Computed values

1. AlGa₂InHg₂S₈ (C2): DD-RSH-CAM calculated DD-RSH-CAM band gap 3.24 eV
2. α-iron tetraphosphide: r²SCAN enthalpy of formation -0.34 eV per atom
3. Ti2SiSeS (P4/nmm): r²SCAN enthalpy of formation -1.20 eV per atom
4. Ga₃FeZn₈O₉N₃(120) (P1): r²SCAN surface energy σ 1.23 J m⁻²
5. Ir₂CaO₆ (P3̄1m), neutral O vacancy (VO): r²SCAN total magnetic moment change ΔM upon vacancy formation 2 μ_B
6. InNHCl (P3̄m1): HSE06+D3 calculated bandgap energy 3.19 eV
7. Ag₂PdSe (Cmcm): r²SCAN, harmonic lowest zone-centre optical mode frequency calculated with r2SCAN (negative if imaginary) -31 cm-1, largest vibrational wavenumber at the Brillouin-zone centre (r2SCAN, LO shift omitted) 241 cm-1, lowest r2SCAN phonon frequency at zone-boundary points q = G/2 (negative if imaginary) -30 cm-1, most negative vibrational frequency with the r2SCAN meta-GGA (0 if all frequencies are real) -31 cm-1, r²SCAN maximum phonon frequency ω_max 242 cm-1
8. Pt₂NiFe(111) (P4/mmm): r²SCAN surface energy σ 1.90 J m⁻²
9. Na₁₁Sb₃S₁₆ (P1): r²SCAN shear elastic modulus 9 GPa, E 22 GPa
10. Pd3Pb (Pm-3m): r²SCAN net magnetic moment μ 0.00 Bohr magnetons per atom
11. Co₂₁Ge₂C₆ (Fm3̄m): GGA-PBEsol enthalpy of formation -0.03 eV per atom
12. Na₄CaScP₃O₁₂(011̄2) (R3c): r²SCAN surface energy σ 0.67 J m⁻²
13. Au₂NbTi₂(001) (I4/mmm), slab: large: RPBE H adsorption energy (RPBE) 0.31 eV, Cl adsorption energy (RPBE) -0.64 eV, RPBE adsorption energy difference E_ads(H) − E_ads(Cl) 0.95 eV
14. Zr₄ON (I4₁md): r²SCAN atomic volume 16.1 Å3/atom
15. GeAs₂Te₄ (P6₃mc): rev-vdW-DF2 theoretical density 6.22 g/cc, decomposition energy ΔE_d (compound minus competing phases) 7 meV/atom [expt.: GeAs2Te4 (trigonal, R-3m): density 6.26 g/cm³ (X-ray density)]
16. BaSiO3 (P212121), (001) surface: G0W0 from r²SCAN, with the vacuum from r²SCAN IP (G0W0, most stable surface) 7.30 eV, G0W0 electron affinity of the most stable surface -0.29 eV
17. InCuIrY (F4̄3m): r²SCAN enthalpy of formation -0.43 eV per atom
18. Al₂ZnCu₃ (P3̄m1): r²SCAN bulk modulus B 138 GPa
19. TiGe (Fm-3m): r²SCAN atomic volume 17.3 Å3/atom
20. V₄CaO₈ (Cm): r²SCAN+U maximum magnetic moment on an individual atom 1.44 μ_B, magnetisation μ_0M 0.00 T, magnetic energy difference ΔE = E_other − E_FM (lowest-energy other order) -1 meV per magnetic atom
21. Pa₅Tl₄O₁₅ (P4/mmm): r²SCAN shear elastic modulus 47 GPa, E 126 GPa
22. tricalcium silicate (P4/nmm): r²SCAN atomic volume 13.7 Å3/atom [expt.: Ca3SiO5 (Cm): volume 13.36 Å³/atom (diffraction)]
23. GaFe (Pnma): r²SCAN enthalpy of formation -0.03 eV per atom
24. NaLiMgSiTe4 (I-4): HSE calculated bandgap energy 2.42 eV